Simulation summary

Al₂In₃N₆Sc (P31m) by r²SCAN → bulk modulus 162 GPa
cubic Sr2Si (Fm-3m) by r²SCAN → bulk modulus 31 GPa
zinc-blende GaP (F-43m) by GGA-PBE → bulk modulus 77 GPa [measured: bulk modulus 88.7 GPa]
hexagonal sodium antimonide by LDA → bulk modulus 23 GPa